Relaxed structures from a DFT study of Hf on Al's site in Al2O3 (R-3c)

They can include metastable forms, forms that only their symmetry keeps from distorting, and reference structures, such as a clean host or a free molecule. Many lattices were held, and may come from another functional.

A supercell with the defect (31 Al, 1 Hf and 48 O atoms, charge -1), relaxed in r2SCAN:
80
Lattice="-4.7539 -8.2341 0 -9.5079 0 0 -4.7539 -2.7447 -8.6536" pbc="T T T"
Al -14.261 -8.235 -8.412
Al -9.516 -8.153 -8.449
Al -11.809 -4.15 -8.45
Al -7.196 -4.167 -8.45
O -13.399 -9.581 -7.559
O -11.152 -8.363 -7.56
O -15.858 -8.307 -7.559
O -13.527 -6.815 -7.558
O -8.761 -6.714 -7.585
O -10.943 -5.524 -7.585
O -6.195 -5.478 -7.561
O -8.818 -4.229 -7.584
O -11.174 -2.626 -7.562
O -8.458 -9.355 -7.535
O -13.378 -4.467 -7.535
O -6.683 -2.647 -7.538
Hf -4.754 -2.746 -6.98
Al -11.877 -6.875 -6.713
Al -7.123 -6.85 -6.713
Al -9.522 -2.745 -6.713
Al -9.507 -5.49 -6.261
Al -11.968 -9.586 -6.195
Al -16.578 -9.545 -6.195
Al -14.237 -5.574 -6.194
O -14.967 -9.717 -5.387
O -10.303 -9.678 -5.376
O -12.627 -8.106 -5.387
O -7.875 -8.092 -5.406
O -15.191 -6.884 -5.387
O -10.418 -6.858 -5.417
O -12.575 -5.605 -5.405
O -7.867 -5.596 -5.417
O -5.484 -4.088 -5.378
O -10.237 -4.018 -5.418
O -8.07 -2.776 -5.406
O -12.734 -2.707 -5.378
Al -9.517 -8.223 -4.564
Al -11.869 -4.114 -4.563
Al -7.135 -4.133 -4.563
Al -14.261 -8.234 -4.362
Al -11.89 -6.855 -4.081
Al -7.134 -6.871 -4.081
Al -9.497 -2.744 -4.081
Al -4.753 -2.745 -4.124
O -6.277 -8.236 -3.293
O -13.501 -6.913 -3.293
O -3.834 -4.113 -3.26
O -6.397 -2.858 -3.26
O -8.744 -1.318 -3.293
O -4.028 -1.264 -3.26
O -10.949 -8.221 -3.248
O -8.788 -6.963 -3.244
O -11.143 -5.374 -3.245
O -6.422 -5.372 -3.248
O -8.59 -4.131 -3.245
O -11.151 -2.876 -3.247
Al -4.75 -5.535 -2.455
Al -7.17 -1.354 -2.456
Al -2.339 -1.347 -2.455
Al -9.507 -5.49 -2.404
Al -9.509 -8.247 -1.944
Al -11.894 -4.111 -1.944
Al -7.119 -4.113 -1.944
O -7.865 -8.351 -1.1
O -12.466 -8.327 -1.115
O -10.214 -6.752 -1.08
O -5.571 -6.637 -1.114
O -12.805 -5.483 -1.1
O -8.062 -5.472 -1.079
O -10.245 -4.249 -1.08
O -5.48 -4.202 -1.092
O -7.853 -2.639 -1.101
O -3.13 -2.649 -1.092
O -10.484 -1.508 -1.113
O -5.65 -1.389 -1.092
Al -14.259 -8.235 -0.993
Al -4.753 -2.746 -0.255
Al -11.834 -6.808 -0.223
Al -7.202 -6.846 -0.224
Al -9.485 -2.817 -0.223

A supercell with the defect (63 Al, 1 Hf and 96 O atoms, charge -1), relaxed in r2SCAN:
160
Lattice="9.5079 -5.4894 -4.3268 0 10.9788 -4.3268 9.5079 5.4894 4.3268" pbc="T T T"
Hf 9.508 5.489 -6.977
Al 9.525 2.676 -6.209
Al 7.063 6.881 -6.209
Al 11.936 6.911 -6.209
O 8.785 -1.441 -5.406
O 8.576 1.355 -5.397
O 11.174 2.608 -5.382
O 8.77 4.15 -5.375
O 6.18 5.488 -5.382
O 11.037 5.52 -5.375
O 13.554 6.749 -5.397
O 8.717 6.798 -5.375
O 15.871 8.328 -5.406
O 6.394 8.363 -5.397
O 11.17 8.373 -5.382
O 3.868 9.581 -5.406
Al 9.52 0.019 -4.56
Al 4.765 8.214 -4.56
Al 14.239 8.234 -4.56
Al 7.122 4.103 -4.549
Al 11.901 4.116 -4.55
Al 9.5 8.248 -4.55
Al 9.497 -2.657 -4.123
Al 7.127 1.367 -4.077
Al 11.893 1.376 -4.079
Al 4.753 5.481 -4.079
Al 9.508 5.489 -4.119
Al 14.268 5.489 -4.077
Al 2.459 9.572 -4.123
Al 7.128 9.612 -4.077
Al 11.878 9.612 -4.079
Al 16.568 9.553 -4.123
O 10.232 1.275 -3.251
O 14.981 1.274 -3.252
O 3.121 2.858 -3.252
O 10.434 4.124 -3.257
O 7.862 5.37 -3.257
O 5.496 6.969 -3.251
O 10.227 6.974 -3.257
O 12.796 8.224 -3.251
O 10.423 12.337 -3.252
O 10.564 -3.861 -3.202
O 7.856 -2.865 -3.232
O 5.489 -1.253 -3.245
O 10.244 -1.221 -3.244
O 8.05 0 -3.238
O 12.81 0.006 -3.245
O 5.487 1.264 -3.242
O 7.852 2.843 -3.233
O 12.619 2.861 -3.245
O 5.676 4.109 -3.245
O 15.178 4.12 -3.242
O 3.108 5.371 -3.245
O 12.628 5.378 -3.233
O 17.357 5.38 -3.245
O 14.99 6.971 -3.238
O 3.329 8.207 -3.244
O 8.044 8.247 -3.233
O 17.569 8.236 -3.232
O 0.882 9.25 -3.202
O 5.483 9.496 -3.238
O 10.229 9.498 -3.245
O 14.951 9.482 -3.244
O 3.099 11.097 -3.232
O 7.859 11.084 -3.242
O 12.606 11.091 -3.245
O 17.078 11.079 -3.202
O 5.678 12.341 -3.245
Al 7.133 -1.364 -2.395
Al 11.895 -1.357 -2.399
Al 4.761 2.747 -2.403
Al 14.256 2.75 -2.403
Al 9.508 2.763 -2.399
Al 2.385 6.846 -2.399
Al 7.146 6.852 -2.399
Al 11.869 6.853 -2.399
Al 16.631 6.859 -2.395
Al 4.76 10.973 -2.395
Al 9.506 10.971 -2.403
Al 14.244 10.98 -2.399
Al 4.75 -0.009 -1.927
Al 9.51 0.012 -1.922
Al 14.27 0.002 -1.936
Al 2.375 4.109 -1.936
Al 7.152 4.125 -1.91
Al 11.868 4.131 -1.91
Al 16.649 4.118 -1.927
Al 4.763 8.227 -1.922
Al 9.504 8.212 -1.91
Al 14.251 8.23 -1.922
Al 7.125 12.359 -1.927
Al 11.879 12.357 -1.936
O 8.587 -1.364 -1.081
O 13.342 -1.359 -1.076
O 1.797 -0.091 -1.112
O 6.404 -0.108 -1.08
O 11.157 -0.104 -1.085
O 15.906 -0.11 -1.092
O 4.058 1.493 -1.08
O 8.781 1.477 -1.082
O 13.531 1.485 -1.087
O 18.196 1.602 -1.112
O 1.46 2.748 -1.092
O 10.971 2.723 -1.116
O 6.222 2.75 -1.077
O 15.694 2.768 -1.08
O 4.029 4.007 -1.087
O 8.787 4.002 -1.085
O 13.523 4.013 -1.077
O 1.66 5.593 -1.076
O 6.38 5.605 -1.116
O 11.157 5.608 -1.085
O 15.908 5.6 -1.08
O 3.839 6.857 -1.085
O 8.581 6.858 -1.085
O 13.346 6.866 -1.082
O 6.397 8.125 -1.082
O 11.172 8.14 -1.116
O 15.903 8.119 -1.081
O 4.033 9.713 -1.081
O 8.779 9.705 -1.077
O 13.527 9.715 -1.085
O 6.212 10.976 -1.08
O 10.964 10.975 -1.087
O 8.772 12.208 -1.08
O 13.521 12.234 -1.076
O 11.158 13.83 -1.092
O 8.53 14.957 -1.112
Al 2.443 1.432 -0.223
Al 7.141 1.37 -0.24
Al 11.88 1.376 -0.248
Al 16.554 1.4 -0.223
Al 4.76 5.492 -0.248
Al 14.259 5.499 -0.24
Al 7.124 9.599 -0.24
Al 11.884 9.6 -0.248
Al 9.526 13.636 -0.223
Al 9.508 5.489 -0.068
Al 9.511 2.748 0.231
Al 4.802 2.763 0.242
Al 14.222 2.777 0.242
Al 7.132 6.858 0.231
Al 11.881 6.863 0.231
Al 9.5 10.929 0.242
O 10.263 4.169 1.018
O 7.987 5.496 1.018
O 10.274 6.804 1.018
O 15.109 1.426 1.1
O 7.849 2.615 1.07
O 12.594 2.639 1.075
O 3.188 2.67 1.1
O 5.496 4.242 1.075
O 12.826 5.49 1.07
O 7.848 8.363 1.07
O 10.433 9.587 1.075
O 10.227 12.372 1.1
Al 11.826 4.144 1.87
Al 7.183 4.155 1.87
Al 9.514 8.17 1.87
Al 9.508 5.489 3.338

A supercell with the defect (31 Al, 1 Hf and 48 O atoms, charge -1), relaxed in HSE06:
80
Lattice="-4.7509 -8.2288 0 -9.5018 0 0 -4.7509 -2.7429 -8.6486" pbc="T T T"
Al -14.253 -8.229 -8.405
Al -9.511 -8.147 -8.442
Al -7.192 -4.163 -8.443
Al -11.802 -4.147 -8.443
O -13.391 -9.574 -7.553
O -11.146 -8.357 -7.555
O -15.849 -8.301 -7.553
O -13.519 -6.81 -7.553
O -8.756 -6.709 -7.58
O -10.936 -5.52 -7.58
O -6.192 -5.474 -7.555
O -8.814 -4.225 -7.579
O -11.167 -2.623 -7.556
O -8.453 -9.35 -7.529
O -13.372 -4.462 -7.529
O -6.678 -2.643 -7.532
Hf -4.751 -2.744 -6.965
Al -11.87 -6.869 -6.709
Al -7.119 -6.845 -6.709
Al -9.516 -2.743 -6.709
Al -9.502 -5.485 -6.256
Al -11.963 -9.578 -6.188
Al -16.566 -9.536 -6.188
Al -14.228 -5.572 -6.188
O -14.957 -9.711 -5.384
O -10.296 -9.673 -5.372
O -12.619 -8.099 -5.384
O -7.872 -8.086 -5.402
O -15.183 -6.879 -5.384
O -10.412 -6.853 -5.413
O -12.567 -5.599 -5.402
O -7.862 -5.592 -5.413
O -5.48 -4.083 -5.374
O -10.231 -4.014 -5.414
O -8.065 -2.775 -5.402
O -12.728 -2.704 -5.374
Al -9.513 -8.217 -4.56
Al -11.862 -4.11 -4.56
Al -7.131 -4.13 -4.56
Al -14.253 -8.228 -4.356
Al -7.131 -6.867 -4.077
Al -11.883 -6.848 -4.077
Al -9.491 -2.742 -4.077
Al -4.751 -2.742 -4.113
O -6.275 -8.23 -3.293
O -13.492 -6.907 -3.293
O -3.831 -4.109 -3.257
O -6.394 -2.855 -3.256
O -8.739 -1.318 -3.293
O -4.027 -1.262 -3.257
O -10.943 -8.215 -3.245
O -8.784 -6.958 -3.241
O -11.137 -5.369 -3.241
O -6.418 -5.368 -3.245
O -8.585 -4.128 -3.242
O -11.144 -2.873 -3.244
Al -4.747 -5.533 -2.454
Al -7.169 -1.352 -2.455
Al -2.336 -1.344 -2.454
Al -9.502 -5.486 -2.402
Al -9.504 -8.241 -1.94
Al -11.887 -4.107 -1.94
Al -7.115 -4.11 -1.94
O -12.46 -8.322 -1.112
O -7.86 -8.345 -1.098
O -10.209 -6.747 -1.077
O -5.567 -6.634 -1.111
O -12.797 -5.48 -1.099
O -8.057 -5.468 -1.077
O -10.239 -4.245 -1.077
O -5.477 -4.2 -1.091
O -7.85 -2.637 -1.099
O -3.128 -2.646 -1.09
O -10.477 -1.504 -1.11
O -5.648 -1.387 -1.091
Al -14.251 -8.229 -0.969
Al -4.751 -2.743 -0.255
Al -11.827 -6.803 -0.221
Al -7.199 -6.841 -0.222
Al -9.48 -2.814 -0.221

A supercell with the defect (31 Al, 1 Hf and 48 O atoms, charge -1), relaxed in PBEsol:
80
Lattice="-4.7727 -8.2666 0 -9.5455 0 0 -4.7727 -2.7555 -8.6721" pbc="T T T"
Al -9.558 -8.189 -8.465
Al -11.858 -4.16 -8.466
Al -7.221 -4.184 -8.466
Al -14.319 -8.267 -8.425
O -13.447 -9.619 -7.572
O -11.2 -8.397 -7.573
O -15.924 -8.342 -7.572
O -13.583 -6.837 -7.571
O -8.799 -6.741 -7.599
O -10.986 -5.542 -7.6
O -6.217 -5.501 -7.574
O -8.852 -4.246 -7.598
O -11.218 -2.631 -7.575
O -8.496 -9.395 -7.541
O -13.433 -4.479 -7.54
O -6.704 -2.657 -7.545
Hf -4.773 -2.757 -6.997
Al -11.925 -6.899 -6.728
Al -7.153 -6.878 -6.728
Al -9.558 -2.755 -6.728
Al -9.546 -5.51 -6.271
Al -16.643 -9.583 -6.202
Al -12.015 -9.621 -6.201
Al -14.296 -5.596 -6.201
O -15.023 -9.754 -5.394
O -10.338 -9.721 -5.394
O -12.679 -8.135 -5.394
O -7.905 -8.122 -5.413
O -15.253 -6.913 -5.393
O -10.462 -6.884 -5.427
O -12.626 -5.629 -5.413
O -7.897 -5.62 -5.427
O -5.505 -4.096 -5.395
O -10.277 -4.031 -5.428
O -8.105 -2.785 -5.414
O -12.792 -2.72 -5.396
Al -9.555 -8.255 -4.576
Al -11.918 -4.13 -4.576
Al -7.164 -4.148 -4.576
Al -14.318 -8.266 -4.369
Al -11.937 -6.881 -4.082
Al -7.163 -6.897 -4.082
Al -9.536 -2.754 -4.082
Al -4.773 -2.755 -4.132
O -10.988 -8.255 -3.258
O -6.297 -8.266 -3.289
O -13.555 -6.946 -3.288
O -6.449 -5.387 -3.257
O -3.849 -4.129 -3.269
O -11.2 -2.89 -3.257
O -6.424 -2.869 -3.268
O -8.785 -1.319 -3.288
O -4.045 -1.267 -3.269
O -8.824 -6.991 -3.248
O -11.19 -5.393 -3.248
O -8.623 -4.145 -3.249
Al -4.771 -5.551 -2.462
Al -7.194 -1.36 -2.464
Al -2.352 -1.355 -2.463
Al -9.545 -5.511 -2.408
Al -9.547 -8.278 -1.942
Al -11.942 -4.127 -1.942
Al -7.149 -4.128 -1.942
O -12.501 -8.359 -1.125
O -7.895 -8.387 -1.098
O -10.253 -6.776 -1.079
O -5.601 -6.652 -1.122
O -12.86 -5.504 -1.098
O -8.096 -5.491 -1.079
O -10.287 -4.267 -1.079
O -5.502 -4.218 -1.096
O -3.144 -2.659 -1.095
O -7.884 -2.646 -1.099
O -10.533 -1.525 -1.122
O -5.672 -1.395 -1.096
Al -14.315 -8.268 -1.022
Al -4.773 -2.756 -0.256
Al -7.229 -6.874 -0.225
Al -11.884 -6.837 -0.224
Al -9.524 -2.824 -0.224
